| Formula | Space group | Case | experimental value | Method | Remark | Result |
|---|---|---|---|---|---|---|
| Al<sub>4</sub>HfZrC<sub>5</sub> | R3m | (0001)-plane biaxial strain: -3%, cell clamped out of plane | - | GGA-PBEsol | - | density of states N(E) averaged over approximately E<sub>F</sub> ± 0.4 eV 0.154 states/eV per atom; ΔE vs. the undeformed cell 36.84 meV per atom; average in-plane stress (σ<sub>xx</sub> + σ<sub>yy</sub>)/2 (tensile > 0) -17.76 GPa |
| Ag<sub>3</sub>CdNiSe<sub>4</sub> | P-43m | - | - | DFT-LDA | - | density of states N(E) averaged over approximately E<sub>F</sub> ± 0.2 eV 0.801 states/eV per atom; spin polarization near E<sub>F</sub> 0.34 %; maximum local spin moment 0.254 μB |
| Li<sub>2</sub>V<sub>3</sub>O<sub>7</sub> | Fmmm | - | - | r2SCAN meta-GGA | - | maximum local spin moment 1.080 μB |
| ordered Hf<sub>0.4</sub>Zr<sub>0.6</sub>O<sub>2</sub> | I4/mmm | +1% (001) biaxial strain | - | GGA-PBE | - | CBM effective mass 0.90 m_e |
| ScAlO3 | R3c | -3.6% uniaxial strain along [0001], other dimensions held | - | RPBE | - | ΔE vs. the undeformed cell 10.07 meV per atom; uniaxial stress (tension positive) -8.878 GPa |
| silicon(IV) oxide | I4<sub>1</sub>/amd | +1.5% (100) biaxial strain | unstrained SiO2 (rutile (stishovite), P42/mnm): highest zone-centre phonon = 967 cm⁻¹ (Raman scattering) | GGA-PBEsol | without LO-TO splitting | ω<sub>max</sub>(Γ) 939 1/cm |
| ZrSnSe<sub>4</sub> | P-3m1 | - | - | DFT-LDA | - | atomic volume 24.3 Å³ per atom |
| zinc-blende ZnSe | F-43m | - | volume = 22.55 Å³/atom (diffraction) | GGA-PBEsol | - | atomic volume 22.3 Å³ per atom |
| ScBiAl<sub>2</sub>O<sub>6</sub> | R3 | +2% (0001) biaxial strain | - | GGA-PBE | - | CBM effective mass 0.64 m_e |
| Ga<sub>4</sub>P<sub>3</sub>N | Amm2 | - | - | DFT-LDA | without LO-TO splitting | ω<sub>max</sub>(Γ) 506 1/cm |
| Fe<sub>3</sub>PdNi<sub>2</sub> | C2/m | +1% (001) biaxial strain | - | GGA-PBEsol | - | distance from Pd to its farthest first-shell neighbor 2.612 Å; strain perpendicular to the (001) plane -0.864 % |
| YSc<sub>2</sub>InN<sub>4</sub> | P2/m | - | - | LAK | - | CBM effective mass 0.36 m_e |
| nickel monoboride | Cmcm | under uniaxial strain of +1.5% in the [001] direction | unstrained NiB (Cmcm): volume = 8.02 Å³/atom (diffraction) | PET-MAD-S 1.6 (machine-learned potential) | - | atomic volume 7.9 Å³ per atom |
| NaF2 | - | sheet | - | GGA-PBEsol | doubtful | lattice parameter along the a axis 4.086 Å |
| ordered AlAs<sub>0.5</sub>Sb<sub>0.5</sub> | R3m | under +6.75% shear between [1-100] and [0001] | - | PET-OMAD-S (machine-learned potential) | without LO-TO splitting | ω<sub>max</sub>(Γ) 349 1/cm |
| AgLi<sub>7</sub>O<sub>4</sub> | Cm | - | - | GGA-PBEsol | doubtful | hole effective mass m<sub>h</sub>* harmonically averaged over directions 4.681 m_e |